Simulation summary

ordered W0.5Mo0.5O3 (Pmn2_1) by r²SCAN+rVV10 -> lattice constant a 3.720 Å, lattice constant b 13.76 Å, lattice constant c 3.833 Å, density 6.363 g/cm³, mean distance to the nearest neighbour 1.776 Å, mean spacing of the layers 6.878 Å
NbSSe (P-3m1) by PBE+D3(BJ) -> lattice constant a 3.365 Å, lattice constant c 12.17 Å, density 5.675 g/cm³, mean distance to the nearest neighbour 2.503 Å, mean spacing of the layers 6.087 Å
ordered GaP0.8As0.2 (Imm2), Si dopant on a Ga site (next to 4 P), 10% Si by DFT (PBE) -> lattice constant a 3.985 Å, lattice constant b 19.60 Å, lattice constant c 5.464 Å, mean distance from the doped site to its 4 nearest neighbours 2.305 Å, change in volume per atom -0.204 %
Li2AgSb (F-43m) by r2SCAN meta-GGA -> lattice constant a 6.615 Å, density 5.587 g/cm³, mean distance to the nearest neighbour 2.865 Å, mean distance from Sb to its 8 nearest neighbours 2.865 Å; vs measured: a = 6.583 Å (diffraction)
Fe2Ga3Al3 (P2/m), In substituting for Ga (site 2 of 3), 1 in 12 by DFT (PBE) -> lattice constant a 6.297 Å, lattice constant b 6.461 Å, lattice constant c 6.360 Å, mean distance from the doped site to its 2 nearest neighbours 2.511 Å, change in volume per atom 1.198 %
ordered W0.5Mo0.5S1.5Se0.5 (P3m1), Cr dopant on a Mo site, 1 in 4 by PBE+D3(BJ) (remark: doubtful) -> lattice constant a 3.168 Å, lattice constant c 12.24 Å, mean distance from the doped site to its 6 nearest neighbours 2.380 Å, change in volume per atom -1.002 %
ordered WS0.5Se1.5 (P3m1) by r²SCAN+D3(BJ) -> lattice constant a 3.263 Å, lattice constant c 12.90 Å
ScTiN2 (Pmmn), In dopant on a Ti site, 1 in 8 by DFT (PBE) -> lattice constant a 3.105 Å, lattice constant b 4.422 Å, lattice constant c 6.232 Å, mean distance from the doped site to its 6 nearest neighbours 2.260 Å, change in volume per atom 2.298 %
ordered Hf0.5Zr0.5Ge0.5Sn0.5O4 (I-4), Al dopant on a Sn site, 1 in 4 by DFT (PBEsol) -> lattice constant a 4.955 Å, lattice constant c 10.49 Å, mean distance from the doped site to its 4 nearest neighbours 1.836 Å, change in volume per atom -1.185 %
YbMg2SbBi (P3m1), K substituting for Yb, 25% K by DFT (PBE) -> lattice constant a 4.732 Å, lattice constant c 7.788 Å, mean distance from the doped site to its 6 nearest neighbours 3.402 Å, change in volume per atom 2.938 %
Cd2HgSeTe2 (P3m1), As dopant on a Te site (next to 3 Cd and 1 Hg), 25% As by r2SCAN meta-GGA -> lattice constant a 4.449 Å, lattice constant c 11.15 Å, mean distance from the doped site to its 4 nearest neighbours 2.635 Å, change in volume per atom -4.006 %
kesterite-type CZTS, Nb dopant on a Sn site, 1 in 4 by DFT (PBEsol) -> lattice constant a 5.367 Å, lattice constant c 10.75 Å, mean distance from the doped site to its 4 nearest neighbours 2.344 Å, change in volume per atom -0.768 %